Calculated properties

| crystal | symmetry | case | theory | result | expt. |
|---|---|---|---|---|---|
| KNOSn | P3m1 | - | r2SCAN+rVV10 | heat of formation -0.8 eV atom⁻¹ | - |
| AuCl₂ | C2/c | no spin | r2SCAN+D4 | theoretical smallest valence-to-conduction band separation at the same k-point 1.27 eV | - |
| Co₄FeMn₂W | P4/mmm | - | DFT (r2SCAN) | theoretical E_g 0.0 eV | - |
| Zr4Cd2In | Cmmm | - | DFT (r2SCAN) | net magnetic moment μ 0.0 μB per atom | - |
| O₄SZn | P3₁21 | no spin | DFT (r2SCAN) | volume 13 Å³ per atom | O4SZn (Pnma): volume = 11.55 Å³/atom (diffraction) |
| Lu₂O₆ZnZr | R3 | - | hybrid DFT (HSE06) | theoretical E_g 5.8 eV | - |
| Co₄GaY | Cmmm | - | DFT (PBE) | heat of formation -0.2 eV atom⁻¹ | - |
| LiYTe2 | Fd-3m | - | hybrid DFT (HSE06) | theoretical E_g 1.6 eV | - |
| CsCl-type HgLi | - | - | DFT (r2SCAN) | theoretical E_g 0.0 eV | - |
| EuFS | P4/nmm | - | DFT (r2SCAN) | max. atomic moment 6.28 Bohr magnetons; saturation magnetic polarisation J_s 1.32 T; magnitude of the spin polarisation P at the Fermi energy 98 %; energetic preference for ferromagnetism over the lowest-lying alternative ordering 4 meV per magnetic atom | - |
| Na3RhF6 | P21/c | - | DFT (PBEsol) | heat of formation -2.3 eV atom⁻¹ | - |
| B₂NaO₆Os | P2₁ | - | the learned potential PET-MAD, at its own relaxed structure and not DFT's | volume after relaxation with a machine learning potential 11.63 Å³ per atom; formation energy from a machine learning potential at its own optimized geometries -2.005 eV atom⁻¹; formation energy with respect to competing phases, with relaxations and energies from the same ML interatomic potential 37 meV/atom | - |
| Cs₂O₇Pu₂ | I4/mmm | - | DFT (r2SCAN) | heat of formation -2.4 eV atom⁻¹ | - |
| BiCd₂I₇ | C2 | - | r2SCAN+rVV10 | net magnetic moment μ 0.0 μB per atom | - |
| CdCl₄Na₂ | P4̄ | - | r2SCAN+rVV10 | density 2.78 g/cm³; cohesion energy 3.04 eV atom⁻¹ | - |
| Ge2O3Br2 | R-3 | - | r2SCAN+D4 | net magnetic moment μ 0.0 μB per atom | - |
| TiP2 | Pnma | no spin | DFT (r2SCAN) | volume 14 Å³ per atom | - |
| Ba2Pt3Cd14 | R-3m | - | DFT (r2SCAN) | heat of formation -0.3 eV atom⁻¹ | - |
| Ag₂Cl₄Mn | P3̄m1 | - | r2SCAN+U+rVV10 | density 4.13 g/cm³; energy relative to the most stable decomposition products 86 meV/atom | - |
| RbBaPaZrO6 | P4/nmm | - | hybrid DFT (HSE06) | theoretical smallest valence-to-conduction band separation at the same k-point 4.53 eV | - |
| Ga₃Gd₆Pd | Cm | - | DFT (r2SCAN) | volume 26 Å³ per atom | - |
| O₂Pd | P3̄m1 | - | r2SCAN+rVV10 | net magnetic moment μ 0.0 μB per atom | - |
| Ga₄HfO₈ | C2/m | - | hybrid DFT (HSE06) | theoretical E_g 4.7 eV | - |
| BiCdClS₂ | Pnma | - | r2SCAN+D3 | net magnetic moment μ 0.0 μB per atom | - |